Computed values

We ran HSEsol on CdAl4As2P2S (Pm) and found that its calculated smallest valence-to-conduction band gap at the same k-point is 2.237 eV.
We ran SevenNet-l3i5 (machine-learned potential) on SrCaCuN (Cmcm, no. 63) (remark: without LO-TO splitting) and found that its top zone-centre optical mode is 365 cm⁻¹.
We ran PBEsol+DMFT on V6O (P-31m) (on the lattice of Ti6O) and found that its calculated band-gap energy is 0.00 eV.
In experiments on ZrGe2 (Cmcm), the volume is 17.78 Å³/atom (diffraction). When ZrGe₂ (P6₂22, no. 180) is calculated with GGA-PBEsol, the V/N is 17.7 Å³/atom.
We ran r²SCAN on PtPdV₆Si₄ (Pm, no. 6) (-2% uniaxial strain along [010]) and found that its V/N is 13.4 Å³/atom.
We ran GGA-PBEsol on ScSb2 (P4/nmm) (on the lattice of USb2) and found that its average nearest-neighbor distance is 3.013 angstrom and its mean bond length between the Sc site and its 9 nearest neighbours is 3.121 angstrom.
We ran HSE on Lu₂Pt₂O₇ (Fd3̄m, no. 227) and found that its absorption edge at α = 10 μm⁻¹ is 4.506 eV, its R(589 nm) is 17.77 %, its 589 nm refractive index is 2.457, its optical extinction coefficient at a wavelength of 589 nm is 0.000, its 193 nm refractive index is 1.836 and its optical extinction coefficient at a wavelength of 193 nm is 1.491.
When GaCuSO (R3m, no. 160) is calculated with EV93, the effective mass of electrons is 0.38 m_e.
When alpha-NiMoO₄ (C2/m, no. 12) (+1.6% biaxial strain in the (001) plane) is calculated with MACE-MPA-0 (machine-learned potential), the V/N is 13.0 Å³/atom.
When In7GaP2As6 (Pmm2) (+2% biaxial strain in the (001) plane) is calculated with r²SCAN, the a is 4.329 angstrom, the unit-cell parameter b is 8.661 angstrom, the unit cell dimension c is 11.74 angstrom, the crystallographic density D_x is 5.222 g/cm^3, the average nearest-neighbor distance is 2.575 angstrom and the minimum first-shell coordination distance d_min of As is 2.494 angstrom.
We ran BLYP+D3(BJ) on Mg₂SnSiAs₄ (I4̄, no. 82) (+1% biaxial strain in the (100) plane) and found that its effective mass of electrons is 0.10 m_e.
When Cd4ZnS4Se (R3m) is calculated with r2SCAN+rVV10 (remark: doubtful: it includes the strain energy of another functional's geometry), the formation energy from the elements is -0.81 eV per atom.
We ran r²SCAN on Cu₂CdSiSe₂Te₂ (Fmm2, no. 42) and found that its V/N is 25.2 Å³/atom.
When Ca2MgPd4Ga3 (P-4m2) is calculated with HSE12+SOC, the electronic DOS in a window of about ±0.2 eV centered on the Fermi energy is 0.319 states/eV per atom.
When SiCl₄ (I4̄3m, no. 217) is calculated with r2SCAN+D4, the V/N is 33.2 Å³/atom.
When TiAgAl3 (P3m1) is calculated with SevenNet-l3i5 (machine-learned potential), the formation energy from the elements is -0.08 eV per atom.
Measurements on C18H10S2 (P21/c) find a volume of 10.55 Å³/atom (120 K, diffraction). When C₁₈H₁₀S₂ (P2₁/c, no. 14) is calculated with HSE06+D3(BJ), the V/N is 10.3 Å³/atom.
When C₂₀H₂₈Br₂O₄ (P2₁/c, no. 14) (at 4 GPa) is calculated with optB86b-vdW, the hole effective mass (harmonic mean over directions) is 3.170 m_e.
When LuBiO₄ (P2₁/c, no. 14) (+1% uniaxial strain along [001], other dimensions held) is calculated with PBE0, the calculated smallest valence-to-conduction band gap at the same k-point is 3.122 eV.
When ordered Sn₀.₂₅Ge₀.₁₂₅Si₀.₆₂₅ (Ima2, no. 46) is calculated with GGA-PBEsol, the V/N is 23.7 Å³/atom.
When LaAlO (P4/nmm, no. 129) (+1% biaxial strain in the (001) plane) is calculated with PET-OMat-S (machine-learned potential), the strain energy per atom is 1.445 meV per atom and the mean biaxial stress (tension positive) is 1.004 GPa.
When NaBiTi₂O₆ (R3, no. 146) (+2.4% biaxial strain in the (0001) plane, other dimensions held) is calculated with r²SCAN, the average nearest-neighbor distance is 1.984 angstrom, the minimum first-shell coordination distance d_min of Bi is 2.280 angstrom and the maximum first-shell bond length around bismuth is 2.534 angstrom.
When Mn₂CdGa (P4/mmm, no. 123) is calculated with r²SCAN, the net magnetic moment μ is 1.90 Bohr magnetons per atom.
When Cs2GeClBr3 (Immm) (-1% biaxial strain in the (001) plane) is calculated with r²SCAN, the calculated smallest valence-to-conduction band gap at the same k-point is 1.435 eV.
When CrSb₂O₆ (P4₂/mnm, no. 136) is calculated with GGA-PBEsol, the formation energy from the elements is -1.59 eV per atom.
When HfZrPt₁₂In₂ (I4/mmm, no. 139) (+4.5% biaxial strain in the (110) plane) is calculated with HSE12s, the V/N is 16.5 Å³/atom.
When Ar (Fm-3m) is measured, the exciton binding energy is 2.1 eV (solid, single crystal, n=1 Frenkel exciton) and the refractive index is 1.29 (solid, 20 K). We ran HSE06+BSE on fcc Ar (Fm3̄m, no. 225) and found that its lowest direct exciton binding energy is 2.460 eV, its optical gap (lowest bright exciton) is 7.738 eV and its refractive index n at 589 nm with electron-hole interaction is 1.397.
We ran PET-MAD-S 1.6 (machine-learned potential) on NaBaLaBr₆ (P3, no. 143) (+1% biaxial strain in the (0001) plane, other dimensions held) and found that its strain energy per atom is 1.268 meV per atom and its mean biaxial stress (tension positive) is 0.644 GPa.
We ran PET-OMat-S (machine-learned potential) on Ni₃Au₄ (I4/mmm, no. 139) (-2.4% uniaxial strain along [100]) and found that its strain energy per atom is 1.103 meV per atom and its uniaxial normal stress (compression negative) is -1.175 GPa.
We ran r²SCAN on K₂MnFCl₄ (P4/mmm, no. 123) and found that its electronic DOS in a window of about ±0.2 eV centered on the Fermi energy is 0.277 states/eV per atom, its spin polarisation of the electronic states near the Fermi level is 100 % and its highest spin magnetic moment among all atomic sites is 3.890 μ_B.
We ran HSE on V2OH2F2 (C2/c) and found that its V/N is 11.0 Å³/atom.
We ran PET-OMat-S (machine-learned potential) on Ba₄NiAgO₈ (Cmmm, no. 65) (-1% uniaxial strain along [100]) and found that its strain energy per atom is 0.563 meV per atom and its uniaxial normal stress (compression negative) is -1.166 GPa.